{"formula": "In1 O48 Sr16 Ta8 Y7", "sg": "I4/m", "xc": "r2SCAN meta-GGA", "formation energy per atom [eV/atom]": -3.40}
{"formula": "Ir1 Mo1 Ti2(331) surface", "sg": "Fm-3m", "xc": "r2SCAN+rVV10", "WF [eV]": 4.20}
{"formula": "S2 Se3 Y6", "sg": "R-3m", "xc": "r2SCAN meta-GGA", "magnetic moment per atom [μ_B/atom]": 0.00}
{"formula": "Li2 S4 Si1 Zn1", "sg": "Pmn21", "xc": "r2SCAN meta-GGA", "V/N [Å3/atom]": 19.3}
{"formula": "brookite TiO2", "sg": "Pbca", "xc": "r2SCAN meta-GGA", "magnetic moment per atom [μ_B/atom]": 0.00}
{"formula": "In4 S2 Se3(100) surface", "sg": "C2/m", "xc": "r2SCAN+rVV10", "surface formation energy [J m⁻²]": 0.29}
{"formula": "AgCuCdSiTe4", "sg": "I-4", "case": "Sb on Si's site", "xc": "r2SCAN+rVV10, against HSE06's band edges", "donor energy level below the bottom of the conduction band [eV]": 0.63, "energy of the defect's acceptor level (E_VBM = 0) [eV]": 0.99, "ionization energy of the deepest defect level, measured from the nearer band edge [eV]": 0.54}
{"formula": "Ga3 Ti5(100) surface", "sg": "I4/mcm", "xc": "r2SCAN meta-GGA", "surface formation energy [J m⁻²]": 2.18}
{"formula": "Bi1 Dy1 Se3", "sg": "Pnma", "xc": "HSE06 hybrid DFT", "remark": "4f levels left out", "theoretical min. direct gap [eV]": 2.02}
{"formula": "Ir1 Se1 Sn1", "sg": "Pbca", "xc": "optB86b-vdW", "theoretical energy band gap [eV]": 0.69}
{"formula": "B2 Rb2 Se7(10-1) surface", "sg": "C2/c", "xc": "r2SCAN meta-GGA", "surface formation energy [J m⁻²]": 0.14}
{"formula": "Rh2 Sc1 Sn2", "sg": "Pmmn", "xc": "r2SCAN meta-GGA", "density ρ [g/cc]": 8.48, "energy relative to the most stable decomposition products [meV atom⁻¹]": 25, "atomization energy per atom [eV/atom]": 5.06, "total DOS at the Fermi energy [per eV per atom]": 0.31}
{"formula": "Fe2WO6", "sg": "P42/mnm", "case": "(201) surface", "xc": "r2SCAN+U+rVV10", "surface formation energy [J m⁻²]": 1.26}
{"formula": "kesterite Ag2ZnGeS4(110) surface", "sg": "I-4", "xc": "r2SCAN+rVV10", "surface formation energy [J m⁻²]": 0.71}
{"formula": "O16 Ru1 Zn7", "sg": "P1", "xc": "r2SCAN meta-GGA", "maximum on-site magnetic moment [Bohr magnetons]": 0.73, "μ_0M_s [T]": 0.10}
{"formula": "Br3 Cs1 In2", "sg": "Pmc21", "xc": "r2SCAN+rVV10", "magnetic moment per atom [μ_B/atom]": 0.00}
{"formula": "Mg2Sn2As3P", "sg": "C2", "case": "(100) surface", "xc": "the study of adsorption in HSE06 (starting from r2SCAN+rVV10's structures)", "CO adsorption energy (HSE06) [eV]": -0.29}
{"formula": "In2 S2 Se1", "sg": "I41md", "xc": "HSE06 hybrid DFT", "theoretical min. direct gap [eV]": 2.70, "theoretical SOC-corrected band gap [eV]": 2.64}
{"formula": "Tl2(IO3)3", "sg": "P-1", "xc": "r2SCAN meta-GGA", "density ρ [g/cc]": 6.29, "energy relative to the most stable decomposition products [meV atom⁻¹]": -15, "atomization energy per atom [eV/atom]": 2.88}
{"formula": "Co1 Er2 Ga3(10-11) surface", "sg": "P63/mmc", "xc": "r2SCAN meta-GGA", "remark": "on (10−11), next to Co and Er", "dissociation barrier of adsorbed H2 (r2SCAN) [eV]": 0.31, "E_a(H2(g) dissociative adsorption, r2SCAN) [eV]": 0.081, "E_ads(dissociated H2, adjacent fragments, r2SCAN) [eV]": -1.07, "r2SCAN transition-state energy for H2 dissociation [eV]": 0.08}
{"formula": "Cr2 Cu5 O10(01-2) surface", "sg": "P-1", "xc": "r2SCAN+U+rVV10", "remark": "perhaps lowered by a distortion", "surface formation energy [J m⁻²]": 0.69}
{"formula": "Ca2CdP2", "sg": "Cmc21", "case": "(130) surface", "xc": "HSE06, as a correction to r2SCAN+rVV10", "HSE06 ionization potential [eV]": 3.63, "electron affinity χ calculated with HSE06 [eV]": 1.64}
{"formula": "Hf1 K2 O3", "sg": "P63/mcm", "xc": "r2SCAN+rVV10", "V/N [Å3/atom]": 14.9}
{"formula": "K1 Mg1 P1", "sg": "P4/nmm", "xc": "r2SCAN meta-GGA", "incompressibility [GPa]": 33}
{"formula": "orthorhombic BaSi2(001) surface", "xc": "DD-RSH-CAM, as a correction to r2SCAN", "remark": "about 1.1 eV more on a face of like energy", "EA (DD-RSH-CAM) [eV]": 1.96, "DD-RSH-CAM ionization potential of the most stable surface [eV]": 3.22, "observed": "BaSi2 (Pnma): electron affinity 3.2 eV (film)"}
{"formula": "Na2 O4 Pd3(001) surface", "sg": "Immm", "xc": "HSE06, as a correction to r2SCAN+rVV10", "HSE06 ionization potential [eV]": 2.24, "electron affinity χ calculated with HSE06 [eV]": 0.24}
{"formula": "Ag2 S3", "sg": "Fdd2", "xc": "HSE06 hybrid DFT", "V/N [Å3/atom]": 25.6}
{"formula": "Ba2 Cd1 Se3", "sg": "Pnma", "case": "neutral vacancy on the Se sublattice", "xc": "r2SCAN+rVV10", "change in total cell magnetization due to one vacancy [Bohr magnetons]": 0.00}
{"formula": "PbGaO2", "sg": "R-3m", "xc": "r2SCAN meta-GGA", "rigidity modulus [GPa]": 44, "elastic modulus [GPa]": 120}
{"formula": "AlB2-type ThNi2", "xc": "GGA-PBEsol", "V/N [Å3/atom]": 17.6, "observed": "volume 17.47 Å³/atom (diffraction)"}
{"formula": "LaAuSb", "sg": "P63/mmc", "xc": "r2SCAN meta-GGA", "magnetic moment per atom [μ_B/atom]": 0.00}
{"formula": "TiGeSi", "sg": "C2/c", "case": "(13-1) surface", "xc": "r2SCAN meta-GGA", "surface formation energy [J m⁻²]": 1.57}